[PET-OMat-S (machine-learned potential)] niobium hafnium nitride Nb₂HfN₃ in Immm, #71, at 3 gigapascals: volume = 11.2 Å³ per atom
[DFT (LDA)] Cs₅SeCl₃ in P-62m, #189: volume = 53.6 Å³ per atom
[DFT-PBE] LiMg6InO8 in P4/mmm, +1.5% biaxial strain in the (110) plane: computed smallest direct gap = 2.439 eV
[DFT (r2SCAN)] 6H-SiC: volume = 10.4 Å³ per atom; vs measured: volume 10.36 Å³/atom (6-layer polytype, diffraction)
[DFT-PBE] Ge₅Sn in I-4m2, #119: volume = 25.9 Å³ per atom
[PBE+D3(BJ)] 2H-WSe₂, biaxial ε_∥ = -1%, (0001) plane: computed smallest direct gap = 1.701 eV; vs measured: unstrained WSe2 (2H, P63/mmc): smallest direct gap 1.73 eV
[vdW-DF-cx] indium cobalt antimonide InCo₂Sb in P-6m2, #187: computed band gap = 0.00 eV
[PET-OMat-S+D3(BJ) (machine-learned potential)] In₄P₂AsSb in Pm, #6: lowest optical phonon at the zone centre (negative if imaginary) = 27.75 cm⁻¹